DFT results

1. trigonal TiCo2Si6 (titanium cobalt silicide) (P-3m1), ε_biax = -3% in the (11-20) plane: r²SCAN unit-cell edge length a 3.589 Å, cell parameter along the c axis 10.51 Å, calculated density 4.610 g cm⁻³, mean nearest-neighbour (NN) spacing 2.265 Å, shortest Ti–X distance (X in the first shell) 2.548 Å, distance from Ti to its farthest first-shell neighbor 2.780 Å
2. monoclinic ordered Ba0.5Ca0.5Cu4P2 (C2/m), ε_biax = +0.75% in the (100) plane: r²SCAN unit-cell edge length a 7.840 Å, cell length b 8.053 Å, cell parameter along the c axis 7.603 Å, calculated density 5.807 g cm⁻³, mean nearest-neighbour (NN) spacing 2.424 Å, shortest Ba–X distance (X in the first shell) 3.294 Å
3. BaCaNH (P63mc), -1.2% uniaxial strain along [0001]: HSE unit-cell edge length a 4.302 Å, cell parameter along the c axis 9.566 Å, calculated density 4.168 g cm⁻³, mean nearest-neighbour (NN) spacing 2.413 Å, shortest Ba–X distance (X in the first shell) 2.493 Å, average transverse strain 0.176 %
4. hexagonal WC (P-6m2), -1.2% uniaxial strain along [1-100]: r²SCAN unit-cell edge length a 2.889 Å, cell parameter along the c axis 2.840 Å, calculated density 15.72 g cm⁻³, mean nearest-neighbour (NN) spacing 2.189 Å, shortest W–X distance (X in the first shell) 2.189 Å, distance from W to its farthest first-shell neighbor 2.199 Å; vs expt.: unstrained WC (P-6m2): density 15.5 g/cm³ (ceramic, typical value); unstrained WC (hexagonal, P-6m2): a = 2.9, c = 2.8 Å
5. orthorhombic CSe2 (carbon diselenide) (Cmce), at 0.5 GPa: r2SCAN+D3(BJ) unit-cell edge length a 6.461 Å, cell length b 5.732 Å, cell parameter along the c axis 8.827 Å, calculated density 3.453 g cm⁻³, mean nearest-neighbour (NN) spacing 1.692 Å, avg. 1NN shell distance (Se site) 1.692 Å
6. monoclinic C22H16N2 (P21/c), at 0.5 GPa: HSE06+D3 unit-cell edge length a 8.975 Å, cell parameter along the c axis 11.72 Å, calculated density 1.315 g cm⁻³, mean nearest-neighbour (NN) spacing 1.148 Å, shortest N–X distance (X in the first shell) 1.323 Å, distance from N to its farthest first-shell neighbor 1.339 Å; vs expt.: C22H16N2 (P21/c): a = 9.059, b = 7.515, c = 12.102 Å (single crystal, 120 K, single-crystal X-ray diffraction, on the paper's own axes)
7. orthorhombic lanthanum cuprate, ε_biax = +1.5% in the (001) plane: r²SCAN unit-cell edge length a 5.391 Å, cell length b 13.32 Å, cell parameter along the c axis 5.373 Å, calculated density 6.978 g cm⁻³, mean nearest-neighbour (NN) spacing 2.159 Å, shortest La–X distance (X in the first shell) 2.348 Å; vs expt.: La2CuO4 (Cmce): a = 5.372, b = 13.188, c = 5.42 Å (powder X-ray diffraction, on the paper's own axes); unstrained La2CuO4 (Cmce): density 7.03 g/cm³ (single crystal, annealed in N2)
8. chalcopyrite magnesium silicon phosphide (I-42d): HSE unit-cell edge length a 5.711 Å, cell parameter along the c axis 10.17 Å, calculated density 2.290 g cm⁻³, mean nearest-neighbour (NN) spacing 2.320 Å, shortest P–X distance (X in the first shell) 2.247 Å, distance from P to its farthest first-shell neighbor 2.247 Å; vs expt.: a = 5.721 Å (chalcopyrite, 298 K), density 2.3 g/cm³ (chalcopyrite, 298 K, X-ray)
9. tetragonal RbAuF4 (rubidium tetrafluoroaurate) (P4/mmm), at 2.5 GPa: r²SCAN unit-cell edge length a 4.202 Å, cell parameter along the c axis 6.250 Å, calculated density 5.394 g cm⁻³, mean nearest-neighbour (NN) spacing 2.218 Å, distance from Au to its farthest first-shell neighbor 2.101 Å, dilatation ΔV/V -4.470 %; vs expt.: RbAuF4 (KBrF4 type, I4/mcm) at ambient pressure: density 5.25 g/cm³ (powder, X-ray density)
10. hexagonal MgAl2B6 (magnesium aluminum boride) (P6/mmm): r²SCAN unit-cell edge length a 5.237 Å, cell parameter along the c axis 3.292 Å, calculated density 3.040 g cm⁻³, mean nearest-neighbour (NN) spacing 1.949 Å
11. tetragonal intermetallic Ag2NiAu (P4/mmm): r²SCAN unit-cell edge length a 2.828 Å, cell parameter along the c axis 7.778 Å, calculated density 12.59 g cm⁻³, mean nearest-neighbour (NN) spacing 2.699 Å, shortest Ag–X distance (X in the first shell) 2.656 Å, distance from Ag to its farthest first-shell neighbor 2.929 Å
12. In8As7Sb (R3): GGA-PBEsol unit-cell edge length a 10.58 Å, cell parameter along the c axis 12.90 Å, calculated density 6.229 g cm⁻³, mean nearest-neighbour (NN) spacing 2.639 Å
13. rhombohedral CdBi2S4 (cadmium bismuth sulfide) (R-3m), ε_[1-100] = -1.5%, uniaxial: HSE06+D3 unit-cell edge length a 3.937 Å, cell parameter along the c axis 37.75 Å, calculated density 6.412 g cm⁻³, mean nearest-neighbour (NN) spacing 2.688 Å, shortest S–X distance (X in the first shell) 2.680 Å, distance from S to its farthest first-shell neighbor 2.967 Å
14. Cr3Si-type Nb3Pt: r²SCAN unit-cell edge length a 5.169 Å, calculated density 11.40 g cm⁻³, mean nearest-neighbour (NN) spacing 2.661 Å; vs expt.: a = 5.154 Å (W3O type (cP8), polycrystal, X-ray diffraction), density 11.5 g/cm³
15. monoclinic Cd5ZnS2Te4 (Cm), ε_biax = +3% in the (001) plane: HSE unit-cell edge length a 23.57 Å, cell length b 4.565 Å, cell parameter along the c axis 7.579 Å, calculated density 5.227 g cm⁻³, mean nearest-neighbour (NN) spacing 2.647 Å, shortest Zn–X distance (X in the first shell) 2.391 Å
16. hexagonal OsO2F4 (P61): r2SCAN+D3(BJ) unit-cell edge length a 4.900 Å, cell parameter along the c axis 27.15 Å, calculated density 5.263 g cm⁻³, mean nearest-neighbour (NN) spacing 1.792 Å, shortest Os–X distance (X in the first shell) 1.679 Å, distance from Os to its farthest first-shell neighbor 1.911 Å
17. tetragonal Ca2FeIr4Ge3 (calcium iron iridium germanide) (P-4m2): r²SCAN unit-cell edge length a 4.145 Å, cell parameter along the c axis 10.35 Å, calculated density 10.48 g cm⁻³, mean nearest-neighbour (NN) spacing 2.610 Å
18. orthorhombic LiCoN (lithium cobalt nitride) (Pmn21), ε_biax = +4.5% in the (010) plane: r²SCAN unit-cell edge length a 2.900 Å, cell length b 4.598 Å, cell parameter along the c axis 4.420 Å, calculated density 4.500 g cm⁻³, mean nearest-neighbour (NN) spacing 1.895 Å, shortest Li–X distance (X in the first shell) 2.023 Å
19. Sc2MnCdC (P4/mmm): r²SCAN unit-cell edge length a 4.606 Å, cell parameter along the c axis 3.954 Å, calculated density 5.331 g cm⁻³, mean nearest-neighbour (NN) spacing 2.319 Å
20. rhombohedral Mg4Ge3Se5Te2 (R3m), ε_biax = -1% in the (0001) plane: HSE unit-cell edge length a 3.967 Å, cell parameter along the c axis 68.96 Å, calculated density 5.117 g cm⁻³, mean nearest-neighbour (NN) spacing 2.792 Å, shortest Se–X distance (X in the first shell) 2.754 Å, distance from Se to its farthest first-shell neighbor 2.826 Å
21. Sc5Ge3 (P63/mcm), +1.5% biaxial strain in the (0001) plane: r²SCAN unit-cell edge length a 8.055 Å, cell parameter along the c axis 5.862 Å, calculated density 4.463 g cm⁻³, mean nearest-neighbour (NN) spacing 2.788 Å, shortest Ge–X distance (X in the first shell) 2.755 Å, distance from Ge to its farthest first-shell neighbor 3.414 Å; vs expt.: unstrained Sc5Ge3 (hexagonal, P63/mcm): a = 7.94, c = 5.88 Å
22. monoclinic Se2S (P21): r2SCAN+D3(BJ) (remark: doubtful) unit-cell edge length a 4.109 Å, cell length b 8.263 Å
23. rhombohedral K4PtP2 (potassium platinum phosphide) (R-3m): r²SCAN unit-cell edge length a 5.542 Å, cell parameter along the c axis 26.59 Å, calculated density 2.912 g cm⁻³, mean nearest-neighbour (NN) spacing 2.868 Å
24. tetragonal LiLa2AuO2Se2 (P-4m2): GGA-PBEsol unit-cell edge length a 4.084 Å, cell parameter along the c axis 8.927 Å, calculated density 7.491 g cm⁻³, mean nearest-neighbour (NN) spacing 2.502 Å
25. triclinic Si4AsN3O2 (P1), ordered P1 structure with 54% unlike-atom pairs: HSE unit-cell edge length a 5.164 Å, cell length b 5.178 Å, cell parameter along the c axis 5.611 Å, calculated density 3.224 g cm⁻³, mean nearest-neighbour (NN) spacing 1.729 Å
26. SbOBr (P4/nmm), +4.5% biaxial strain in the (001) plane: HSE06+D3 unit-cell edge length a 3.945 Å, cell parameter along the c axis 8.059 Å, calculated density 5.762 g cm⁻³, mean nearest-neighbour (NN) spacing 2.573 Å, shortest Br–X distance (X in the first shell) 3.160 Å, distance from Br to its farthest first-shell neighbor 3.284 Å
27. hexagonal WNb2S6 (tungsten niobium sulfide) (P-6m2), at 1 GPa: r2SCAN+D3(BJ) unit-cell edge length a 3.263 Å, cell parameter along the c axis 18.42 Å, calculated density 5.493 g cm⁻³, mean nearest-neighbour (NN) spacing 2.442 Å, shortest S–X distance (X in the first shell) 2.424 Å, distance from S to its farthest first-shell neighbor 2.457 Å
28. trigonal intermetallic CoAuAgSn2 (P3m1), magnetic ordering: ferromagnetic: GGA-PBEsol unit-cell edge length a 4.353 Å, cell parameter along the c axis 5.664 Å, calculated density 10.74 g cm⁻³, mean nearest-neighbour (NN) spacing 2.667 Å
29. tetragonal ordered Mn2CoSi0.5Ge0.5 (P-4m2): GGA-PBEsol unit-cell edge length a 3.954 Å, cell parameter along the c axis 5.614 Å, calculated density 8.295 g cm⁻³, mean nearest-neighbour (NN) spacing 2.412 Å
30. monoclinic intermetallic Ag4CuNiSn2 (Pm), ε_[100] = +0.5%, uniaxial: r²SCAN unit-cell edge length a 5.264 Å, cell length b 4.516 Å, cell parameter along the c axis 5.772 Å, calculated density 9.597 g cm⁻³, mean nearest-neighbour (NN) spacing 2.687 Å, shortest Cu–X distance (X in the first shell) 2.653 Å
31. tetragonal intermetallic NiIn4Ag (P4/mmm), ε_biax = +1.5% in the (001) plane: r²SCAN unit-cell edge length a 3.164 Å, cell parameter along the c axis 12.57 Å, calculated density 8.258 g cm⁻³, mean nearest-neighbour (NN) spacing 2.897 Å, shortest Ag–X distance (X in the first shell) 3.056 Å, distance from Ag to its farthest first-shell neighbor 3.164 Å
32. monoclinic intermetallic BaZnIn (C2/m): r²SCAN unit-cell edge length a 11.63 Å, cell length b 5.035 Å, cell parameter along the c axis 8.360 Å, calculated density 5.968 g cm⁻³, mean nearest-neighbour (NN) spacing 3.051 Å, β (conventional cell) 133.8 °